According to LDA, rock-salt InP (space group Fm-3m) (on the lattice of InAs) (remark: without LO-TO splitting) has a highest optical phonon frequency at Γ of 112 cm^-1. In the lab, unstrained InP (zinc blende, F-43m) shows a highest zone-centre phonon of 302 cm⁻¹ (confocal micro-Raman).

According to PBEsol, a sheet of ReTe2 has a density of states within about 0.2 eV of the Fermi energy of 0.781 states/eV per atom.

According to r²SCAN, Hf2ZrNbN4 (space group Cmmm) (-1.5% uniaxial strain along [001]) has a V/N of 11.4 Å³ per atom.

At the AM05 level, BaSrHfNbO6 (space group P42/mmc) (remark: doubtful: it includes the strain energy of another functional's geometry) shows an enthalpy of formation of -3.20 eV atom⁻¹.

At the PBE level, Nb4Pd3P8 (space group P-4m2) (at 12 GPa) shows a volumetric strain of -6.281 %.

According to PBEsol, B2 YMg has a mass density of 3.549 g cm⁻³, a mean NN distance of 3.252 Å, a lattice parameter a of 3.756 Å and an average nearest-neighbor distance at the 8-coordinate Mg site of 3.252 Å. When it is measured, a = 3.797 Å (diffraction).

According to PBEsol+U, Cu2InGaO4 (space group P-3m1) has a computed band-gap energy of 0.64 eV.

At the PBE+U level, Tl3CrO3 (space group I-43m) shows a lattice parameter a of 11.50 Å.

According to PBE+U, K3CrF6 (space group Fm-3m) has a V/N of 17.7 Å³ per atom.

At the HSEsol level, a sheet of GeSc2SeTe3 (+0.5% biaxial strain in its plane) shows a computed band-gap energy of 0.28 eV.

According to PBE0@PBE, ZnTa2O6 (space group C2/m) (at 20 GPa) has a computed minimum vertical band gap of 6.146 eV. Experimentally, ZnTa2O6 (Pbcn) at ambient pressure has a band gap of 4.36 eV.

At the CHGNet 0.3.0 (machine-learned potential) level, TiTa (space group Cmmm) (+1.2% uniaxial strain along [100]) shows a V/N of 17.7 Å³ per atom.

At the PBEsol level, In3Sb (space group Pmm2) (-2.4% biaxial strain in the (100) plane) shows a V/N of 25.8 Å³ per atom.

At the GFN1-xTB (tight binding) level, wurtzite InN (space group P63mc) (-1.5% biaxial strain in the (10-10) plane) (remark: without LO-TO splitting) shows a highest optical phonon frequency at Γ of 439 cm^-1. As measured, InN (F-43m) has a highest zone-centre phonon of 457 cm⁻¹ (film, Raman scattering).

At the r²SCAN level, Ir3Al4 (space group C2/m) shows a computed band-gap energy of 0.00 eV.

At the PBE level, Zn2HfSnO6 (space group R3) (-1% uniaxial strain along [0001]) shows an electron effective mass m* of 0.28 mₑ.